Calculated properties

We ran DFT-r2SCAN on SnWO5 (space group C2) (+2% axial strain in the [010] direction) and found that its average volume per atom is 12.0 Å³/atom.
We ran DFT-r2SCAN on NiB4 (space group R-3m) (+1.6% biaxial strain parallel to (0001)) and found that its lattice parameter a is 2.949 Å, its c lattice constant is 14.81 Å, its mass density is 4.551 g cm⁻³, its mean nearest-neighbour (NN) spacing is 1.752 Å, its distance from nickel to the closest atom in its first coordination shell is 2.039 Å and its distance from Ni to its farthest first-shell neighbor is 2.094 Å.
Experiment gives C9H5F3MoO3 (P1) at ambient pressure a volume of 12.06 Å³/atom (123 K, diffraction). We ran rVV10 on C9H5F3MoO3 (space group P1) (at 8 GPa) and found that its average volume per atom is 9.2 Å³/atom.
When Mo2RhPt (space group Cmmm) is calculated with DFT-PBEsol, the K0 is 299 GPa.
When C32H34N2O2S2 (space group P-1) is calculated with r2SCANh, the calculated electronic band gap is 1.18 eV.
We ran mBEEF on Ba2Pd4Zn3Ga (space group P-4m2) and found that its near-Fermi-level density of states (DOS, window half-width ≈ 0.2 eV) is 0.448 states/eV per atom.
When MgHfZn (space group P4/nmm) is calculated with DFT-r2SCAN, the average volume per atom is 19.2 Å³/atom.
When SbNO (space group Cc) is calculated with DFT-PBEsol, the average volume per atom is 20.1 Å³/atom.
We ran DFT-r2SCAN on RbBaP (space group F-43m) and found that its calculated electronic band gap is 1.30 eV.
When Li6H2ClF3 (space group Cm) is calculated with DFT-r2SCAN, the calculated lowest direct band-gap energy E_dir is 5.448 eV.
As measured, unstrained MnCo2Si (L21, Fm-3m) has an ordered moment of 3.6 μB (for Mn). We ran DFT-HSE06 on full-Heusler MnCo2Si (-1.2% biaxial strain parallel to (001)) and found that its near-Fermi-level density of states (DOS, window half-width ≈ 0.2 eV) is 0.195 states/eV per atom, its spin polarization near the Fermi level is 73.27 % and its maximum atom-resolved spin moment is 3.414 μB.
When Co2Ga2Se5 (space group P-3m1) (under an applied pressure of 1.5 GPa) is calculated with HSE06+SOC, the net spin moment is 0.22 Bohr magnetons per atom.
Experiment gives SnSe (Pnma) a bulk modulus of 31 GPa (isothermal). When alpha-SnSe is calculated with DFT (LDA), the K0 is 41 GPa.
When K2Sn2O5 (space group C2/m) is calculated with mBJ, the calculated lowest direct band-gap energy E_dir is 3.074 eV.
We ran GAM on RaIrPtO6 (space group P-31c) (remark: doubtful) and found that its heat of formation is -0.87 eV per atom.
When W3TaSi8 (space group Cmmm) is calculated with DFT-r2SCAN, the mass density is 9.681 g cm⁻³, the mean nearest-neighbour (NN) spacing is 2.615 Å, the lattice parameter a is 6.452 Å, the cell parameter along the b axis is 15.78 Å, the c lattice constant is 3.226 Å and the average of the 10 shortest interatomic distances from the Ta site is 2.649 Å.